## D019 Fe3Ga, -0.8% (10-10) biaxial strain
PET-OMat-S (machine-learned potential) results
average volume per atom: 12.1 A^3/atom
measured: unstrained Fe3Ga (Pm-3m): volume 12.67 Å³/atom (diffraction)

## BaAg2Zn [R-3m]
r²SCAN results
formation enthalpy: -0.22 eV/atom

## barium cuprate (BaCuO2) [Cmcm]
mBEEF results
magnetization M: 0.25 μ_B/atom

## Zr2NbC3 [I4/mmm]
LDA results
theoretical energy band gap: 0.00 eV

## Zr3CuAl3Sn2 [P-62m]
PET-MAD-S 1.6 (machine-learned potential) results
formation enthalpy: -0.43 eV/atom

## Ta3In [P4/mmm]
WC results
remark: without LO-TO splitting
highest-frequency Γ mode without LO–TO splitting: 182 cm-1

## cadmium(II) sulfide (CdS) [P6_3mc]
evGW@r2SCAN results
theoretical energy band gap: 2.33 eV
measured: CdS (sphalerite, F-43m): band gap 2.4 eV

## GeSi3 [P3m1]
TASK results
theoretical direct band gap: 1.499 eV

## BeO [Pm-3n], at 5 GPa
r²SCAN results
a: 4.607 Å
ρ: 2.548 g/cc
mean nearest-neighbour distance: 1.629 Å
shortest O–neighbor distance in the first coordination shell: 1.629 Å
distance from oxygen to the furthest atom in its first coordination sphere: 1.629 Å
volume strain εV: -2.655 %
measured: BeO (P63mc) at ambient pressure: density 3 g/cm³ (fiber)

## Hf2N2Se [P6_3/mmc], +1.5% (0001) biaxial strain
GGA-PBEsol results
strain energy Es: 7.070 meV/atom
average in-plane stress (tensile positive): 5.027 GPa

## BaAgAuF6 [C2]
HSE results
average volume per atom: 18.5 A^3/atom

## PbCdSnTe3 [Imm2]
HSE results
theoretical energy band gap: 0.00 eV